When half-Heusler ScNiSb [F-43m] is calculated with PBE, the a-axis length is 6.119 Å. As measured, it has a = 6.065 Å (MgAgAs type (half-Heusler)).
When BaSr3Sn4O12 [Im-3m] is calculated with SevenNet-l3i5 (machine-learned potential), the max. Γ phonon freq. (computed cell) is 721.4 cm⁻¹.
We ran PBEsol on the (111) facet of bcc Mo (slab thickness = 7.2 Å) and found that its electronic density of states near the Fermi level (within about 0.2 eV) is 0.942 states/eV per atom.
When a neutral tin-on-silicon antisite defect (next to 1 Ge and 3 Si) in Sn2Ge7Si7 [C2] (periodic cell with 32 atoms) is calculated with HSE06, the theoretical largest energy gap near the Fermi level is 0.973 eV and the theoretical gap between the highest occupied and lowest unoccupied levels is 0.973 eV.
We ran PBEsol on the (10-10) surface of PtSeTe [P-3m1] (13.6 Å film) and found that its electronic density of states near the Fermi level (within about 0.2 eV) is 0.353 states/eV per atom.
When the (11-20) facet of InGaN2 [P3m1] (slab thickness = 10.1 Å) is calculated with HSE06@PBE, the theoretical band gap is 1.65 eV. When In0.5Ga0.5N (alloy, wurtzite, P63mc) is measured, the band gap is 1.75 eV (film, 295 K, optical absorption).
When a substitutional lutetium impurity at the yttrium site in C15 YAl2 (1-in-8 replacement) is calculated with AM05 (remark: doubtful), the electronic density of states near the Fermi level (within about 0.4 eV) is 0.501 states/eV per atom.
When TaMoSSe3 [P3m1] is calculated with r²SCAN+D3(BJ) (remark: doubtful), the electronic density of states near the Fermi level (within about 0.4 eV) is 0.352 states/eV per atom.
When AuInAsCl [Pmn2_1] is calculated with PBE, the a-axis length is 4.260 Å, the unit-cell edge length b is 9.115 Å, the c-axis length is 5.059 Å, the density is 7.137 g/cm3, the mean distance to the closest neighbouring atom is 2.508 Å and the smallest interatomic separation is 2.433 Å.
When Cr substituting for Mn (site 1 of 2) in MgMn4O6 [P-1] (1 in 12) is calculated with PBEsol, the a-axis length is 4.975 Å, the unit-cell edge length b is 5.236 Å, the c-axis length is 5.563 Å, the average bond length at the dopant site (4 nearest neighbors) is 1.966 Å and the relative change in volume per atom is -1.765 %.
When the (010) surface of BaSeO3 [P21/m] (11.3 Å film) is calculated with PBE, the theoretical min. direct gap is 3.489 eV.
When rock salt KI is calculated with PBE0, the theoretical band gap is 5.66 eV. As measured, it has a band gap of 6.2 eV (rocksalt).